Simulation summary

Crystal  Space group  Case  Functional  Result  experimental value
Ac₂Cs₂S₃Se  Pm, No. 6  -  r2SCAN+D4  computed Eg (direct) 2.921 eV  -
NaSbN2  R-3m  -  HSE06@PBE  computed Eg (direct) 2.965 eV  -
Ga2TeS  R3m  -  MN12-SX  computed Eg (direct) 1.401 eV  -
β-aluminium titanate  -  +1.5% biaxial strain in the (100) plane  HSE  computed Eg (direct) 5.014 eV  -
Br₂HgI₂Li₂  P1, No. 1  -  HSE  computed Eg (direct) 3.259 eV  -
Ta2O5  Cmmm  +2.4% shear strain between [100] and [010]  HSE  computed Eg (direct) 4.255 eV  unstrained Ta2O5 (Amm2): band gap = 4.0 eV (powder, diffuse reflectance)
sodium aurate (NaAuO₂)  C2/m, No. 12  -  HSE  computed Eg (direct) 3.428 eV  -
Bi₂O₄Sr  C2/m, No. 12  -  mTASK  computed Eg (direct) 4.145 eV  -
Hf2GeN4  I-42d  -  DFT-LDA  computed Eg (direct) 1.451 eV  -
cubic dicalcium stannide  Fm3̄m, No. 225  +2% uniaxial strain along [001], other dimensions held  DD-RSH-CAM  computed Eg (direct) 1.094 eV  unstrained Ca2Sn (Pnma): band gap = 0.9 eV (298 K, from conductivity slope or optical absorption edge, not stated which)
Ga3AlP4  R3m  -  HSE  computed Eg (direct) 2.664 eV  -
two-layer pseudowollastonite (monocalcium silicate)  -  -  HSE  computed Eg (direct) 6.511 eV  -
Al₃GaInP₅  Imm2, No. 44  -1% biaxial strain in the (001) plane  HSE  computed Eg (direct) 2.327 eV  -
Hf₂N₂O  I4/mmm, No. 139  -  HSE  computed Eg (direct) 2.915 eV  -
Cu₂NaPSe₄  I4̄2m, No. 121  -  r²SCAN  computed Eg (direct) 1.284 eV  -
tin(IV) selenide (SnSe₂)  P4̄m2, No. 115  -  HSEsol  computed Eg (direct) 1.036 eV  SnSe2 (P-3m1): smallest direct gap = 1.62 eV (optical measurement)
Rb2TiCl4Br2  I4/mmm  +2.4% biaxial strain in the (001) plane  DFT-LDA  computed Eg (direct) 1.535 eV  -
wolframite-type magnesium tungsten oxide  -  -  DD-r2SCANH  computed Eg (direct) 5.924 eV  band gap = 4.06 eV (wolframite, direct, optical absorption)
Al₃BiIn₄P₆  Cm, No. 8  -  HISS+SOC  computed Eg (direct) 1.439 eV  -
MgNOSc  P4/mmm, No. 123  at 3 GPa  TM  computed Eg (direct) 0.933 eV  -
AsCuGa₂S₂  I4̄m2, No. 119  +1% uniaxial strain along [100]  HSE  computed Eg (direct) 1.076 eV; total energy per atom referenced to zero strain 0.704 meV per atom; applied uniaxial stress (σ > 0 for tension) 1.106 GPa  -
8H-carborundum  -  +1.5% uniaxial strain along [0001]  GGA-PBEsol  computed Eg (direct) 2.730 eV  unstrained SiC (3C, F-43m): smallest direct gap = 6.0 eV (298 K)
AgAl₂NaS₄  I4̄, No. 82  -2% biaxial strain in the (001) plane  N12  computed Eg (direct) 3.092 eV  -
Al₂InN₃  I4̄m2, No. 119  +3% uniaxial strain along [110]  HLE17  computed Eg (direct) 2.079 eV  -
B₂C₈HgN₈  P3̄m1, No. 164  -3% biaxial strain in the (0001) plane  HSE06+D3  computed Eg (direct) 6.385 eV; total energy per atom referenced to zero strain 4.329 meV per atom; mean in-plane normal stress in the tension-positive convention -1.234 GPa  -
rhombohedral aluminium carbide  -  +3% uniaxial strain along [11-20], other dimensions held  HSE  computed Eg (direct) 2.864 eV  -
tellurium(VI) oxide (TeO₃)  R3̄c, No. 167  -1.2% biaxial strain in the (0001) plane  MN12-SX  computed Eg (direct) 3.309 eV  -
ordered Mg₀.₅Zn₀.₅O  R3̄m, No. 166  -  HSE  computed Eg (direct) 4.818 eV  Mg0.5Zn0.5O (alloy, P63mc): band gap = 4.5 eV (film)
YScF6  Fm-3m  -  HSE  computed Eg (direct) 9.324 eV  -
scandium orthoniobate (ScNbO₄)  Cmc2₁, No. 36  +2.4% biaxial strain in the (001) plane, other dimensions held  HSE  computed Eg (direct) 4.451 eV; total energy per atom referenced to zero strain 13.99 meV per atom; mean in-plane normal stress in the tension-positive convention 7.030 GPa  unstrained ScNbO4 (monoclinic wolframite-type, P2/c): band gap = 4.8 eV (powder, UV-vis diffuse reflectance)
As₃Ga₂In₂P  R3m, No. 160  at 2 GPa  r²SCAN  computed Eg (direct) 0.339 eV  -
InTaSe4  P2/c  +2% uniaxial strain along [100]  HSE  computed Eg (direct) 0.671 eV  -